{"formula": "molybdenum", "case": "Fe_Mo, 3.12% Fe-doped", "xc": "DFT-PBE", "DOS near EF (about ±0.4 eV) [states/eV per atom]": 0.677, "spin polarization P close to the Fermi level [%]": 3.46, "net spin magnetisation per cell [μ_B]": 2.997, "largest atomic spin magnetic moment [μ_B]": 2.493}
{"formula": "orthorhombic TiGeO4", "sg": "Pnc2, no. 30", "case": "Bi_Ti, 1/4 substitution", "xc": "RPBE", "remark": "doubtful", "net spin magnetisation per cell [μ_B]": 0.174, "largest atomic spin magnetic moment [μ_B]": 0.032}
{"formula": "monoclinic Al6Cu", "sg": "C2/m, no. 12", "case": "(1 0 0)-oriented surface, 8.9 Å thick", "xc": "PET-OMAD-S (machine-learned potential)", "specific surface energy [J/m2]": 1.10}
{"formula": "cubic Ag8SO3", "sg": "F-43m, no. 216", "xc": "SevenNet-l3i5 (machine-learned potential)", "largest normal-mode wavenumber at the simulation cell's Brillouin-zone center [cm^-1]": 470.3}
{"formula": "rhombohedral CoNiO2", "sg": "R-3m, no. 166", "case": "(11-20)-oriented surface, 4.2 Å thick", "xc": "DFT-PBEsol", "mean distance to the closest neighbouring atom [angstrom]": 1.781, "slab thickness d between the centres of the outermost atoms [angstrom]": 2.712, "min. internuclear distance [angstrom]": 1.761}
{"formula": "NiHf", "case": "slab cut parallel to the (001) plane, thickness ~10 Å, Zr replacing the outermost Hf atoms", "xc": "DFT-PBE", "DOS near EF (about ±0.2 eV) [states/eV per atom]": 0.822}
{"formula": "alpha-tin(II) sulfide", "sg": "Pnma, no. 62", "xc": "rev-vdW-DF2", "remark": "doubtful: it includes the strain energy of another functional's geometry", "E_form [eV per atom]": -0.61, "experiment": "formation enthalpy = -100 kJ/mol (298 K)"}
{"formula": "beta-gallium(III) oxide", "sg": "C2/m, no. 12", "xc": "DFT (LDA)", "a-axis lattice constant [angstrom]": 12.14, "unit cell dimension b [angstrom]": 3.020, "c-axis lattice parameter [angstrom]": 5.759, "calculated density [g/cm³]": 6.069, "mean distance to the closest neighbouring atom [angstrom]": 1.850, "β angle of the conventional unit cell [deg]": 103.7, "experiment": "a = 12.21, b = 3.04, c = 5.8 Å (monoclinic beta, on the paper's own axes), density = 5.88 g/cm³ (beta)"}